DFT results

## CdZn<sub>2</sub>S<sub>3</sub> (#44), (100) in-plane biaxial strain of -0.5%
DFT (PBE) results
static k value: 9.7

## α-CsCl, +1.5% (111) biaxial strain, out-of-plane dimension fixed
DFT (PBE) results
static k value: 11.8
expt.: unstrained CsCl (Pm-3m): static permittivity = 7.2